Calculated properties

[PBEsol+DMFT] Mo2Co2PtNi in P4/mmm: max. long-lived d moment (PM state) = 0.310 Bohr magnetons, maximum equal-time d-shell moment = 1.778 Bohr magnetons, m*/m_band = 1.394
[BLYP] BeHgCdSe3 in Imm2 (remark: doubtful: the gap is so narrow that the bands may be inverted): hole effective mass (harmonic mean over directions) = 0.092 m₀
[DFT (PBEsol)] Sr3CdS4 in Pm-3m: speed of sound (longitudinal, polycrystalline) = 4.899 km s⁻¹, transverse wave speed cT in a polycrystalline solid = 2.800 km s⁻¹, ΘD (elastic) = 316.6 K
[r2SCAN+D3(BJ)] SeS3 in P1: max. Γ phonon freq. (computed cell) = 530.1 cm-1, mixing enthalpy (reference states: S and Se, both in space group C2221) = 15.21 meV atom⁻¹
[PET-OMat-S (machine-learned potential)] Ge3 Ru4 Si1 Sr2 in Amm2, orthorhombic: GH = 52.98 GPa, Hill-averaged Young's modulus = 128.1 GPa, max. Γ phonon freq. (computed cell) = 380.7 cm-1, mixing enthalpy with respect to I4/mmm SrRu2Ge2 and I4/mmm SrRu2Si2 = -2.052 meV atom⁻¹, Poisson's ratio (Voigt–Reuss–Hill average) = 0.209, speed of sound (longitudinal, polycrystalline) = 4.522 km s⁻¹
[DFT-LDA] RbCsGaF5 in Pmmm (remark: doubtful): hole effective mass (harmonic mean over directions) = 8.666 m₀
[DFT (r2SCAN)] chalcopyrite ZnSiP2: a = 5.373 Å, cell parameter along the c axis = 10.46 Å, mass density = 3.420 g cm⁻³, mean distance to the closest neighbouring atom = 2.280 Å [measured: a = 5.399, c = 10.435 Å (chalcopyrite, single crystal, 298 K, mean of two crystals), density 3.39 g/cm³ (X-ray)]
[DFT (PBEsol)] N1 Na1 O2 in C2, monoclinic: heat of formation = -0.93 eV/atom [measured: N1 Na1 O2 (Imm2): formation enthalpy -358.65 kJ/mol (298 K)]
[HISS] Ba2 Mn2 O8 Sr1 in R-3m, rhombohedral: calculated band gap Eg = 4.30 eV
[hybrid DFT (HSE06)] Na5 P2 Rb1 in P3m1, trigonal: calculated smallest direct gap = 0.623 eV, hole effective mass (harmonic mean over directions) = 0.886 m₀
[vdW-DF3-opt1] O3 Pb1 Ta1 in Pm-3m, cubic: wavenumber of the lowest-lying optical phonon at the Brillouin zone centre (negative if imaginary) = 59.86 cm-1
[HSE06+D3] TeAsBr in P63mc: mass density = 5.476 g cm⁻³, mean distance to the closest neighbouring atom = 2.790 Å, a = 3.915 Å, cell parameter along the c axis = 12.90 Å, avg. NN distance at the Br site (3 neighbors) = 2.869 Å
[hybrid DFT (HSE06)] H4 Pt1 Sr2 in I4/mmm, tetragonal, +1% biaxial strain in the (001) plane (remark: without LO-TO splitting): top zone-centre optical mode = 2055 cm-1
[rev-vdW-DF2] S1 Se2 Sn2 Te1 in P3m1, trigonal: single-crystal elastic constant C33 = 27.77 GPa, single-crystal elastic constant C44 = 9.53 GPa, Poisson's ratio (Voigt–Reuss–Hill average) = 0.315
[DFT (r2SCAN)] Ag1 As1 Cu2 Te4 in I-42m, tetragonal, +1.6% biaxial strain in the (001) plane: a = 6.260 Å, cell parameter along the c axis = 11.55 Å, mass density = 6.017 g cm⁻³, mean distance to the closest neighbouring atom = 2.605 Å, minimum distance from Te to its nearest neighbors = 2.563 Å, largest Te–ligand distance in the first coordination shell = 2.791 Å
[DFT (r2SCAN)] Ba2 Ca4 Ge1 Si3 Sr2 in I4mm, tetragonal (remark: without LO-TO splitting): top zone-centre optical mode = 244 cm-1
[DFT (PBEsol)] Ir2AuZn3 in P4/mmm (remark: without LO-TO splitting): top zone-centre optical mode = 228 cm-1
[DFT (PBEsol)] Ge1 O2 Si1 Sr6 in Imm2, orthorhombic, at 1.5 GPa: wavenumber of the lowest-lying optical phonon at the Brillouin zone centre (negative if imaginary) = 13.72 cm-1
[r2SCAN+D3(BJ)] Sn4ZrS4Se6 in P3m1: wavenumber of the lowest-lying optical phonon at the Brillouin zone centre (negative if imaginary) = 13.10 cm-1
[rVV10] IF3 in Cmc21, at 4 GPa (remark: without LO-TO splitting): top zone-centre optical mode = 548 cm-1
[r2SCAN+D3(BJ)] Hf1 Se3 Sn1 Te1 in P3m1, trigonal: wavenumber of the lowest-lying optical phonon at the Brillouin zone centre (negative if imaginary) = 20.63 cm-1
[r2SCAN+SOC] Mo2 Nb1 P4 Ta1 in Amm2, orthorhombic: volume per atom = 15.1 Å³ per atom
[DFT (r2SCAN)] Mn2Ge in P63/mmc, +1.5% shear strain between [0001] and [11-20]: electronic density of states near the Fermi level (within about 0.2 eV) = 0.500 states/eV per atom, spin polarization near the Fermi level = -23.27 %, highest spin moment of any atom = 3.460 Bohr magnetons, strain energy = 0.527 meV atom⁻¹, τ_shear = 0.823 GPa
[DFT (PBEsol)] Hg1 S1 Te1 Zn1 in I2_12_12_1, orthorhombic, -0.75% uniaxial strain along [001]: wavenumber of the lowest-lying optical phonon at the Brillouin zone centre (negative if imaginary) = 34.94 cm-1, directionally averaged lattice thermal conductivity κL at 300 K = 1.810 W/m·K, directionally averaged lattice thermal conductivity at 300 K without isotope scattering = 1.826 W/m·K
[PBEsol+D3(BJ)] Al1 Sr1 in P6_3/mmc, hexagonal: volume per atom = 34.1 Å³ per atom
[DFT (r2SCAN)] RuPt3Ni2 in P3m1 (remark: without LO-TO splitting): top zone-centre optical mode = 263 cm-1
[DFT (PBEsol)] cubic Ca3PCl3: heat of formation = -2.06 eV/atom
[r2SCAN+D3(BJ)] Cl2 Li1 Rb1 in P4/nmm, tetragonal, +2.4% uniaxial strain along [001]: volume per atom = 25.8 Å³ per atom
[DSH] rutile SnO2, +1.2% uniaxial strain along [100]: calculated band gap Eg = 4.07 eV [measured: unstrained SnO2 (rutile, P42/mnm): band gap 3.8 eV (powder, UV-vis-NIR diffuse reflectance)]
[r2SCAN0] Be1 Mg1 S4 Zn2 in R3m, rhombohedral: calculated smallest direct gap = 4.932 eV
[PET-MAD-S 1.6+D3(BJ) (machine-learned potential)] Al1 Hg2 Li1 Se4 in I-4, tetragonal, +1% biaxial strain in the (110) plane: volume per atom = 25.9 Å³ per atom
[r2SCAN+rVV10] F8 Mg1 Nb1 O2 V1 in Cm, monoclinic, +1.2% uniaxial strain along [100]: volume per atom = 14.7 Å³ per atom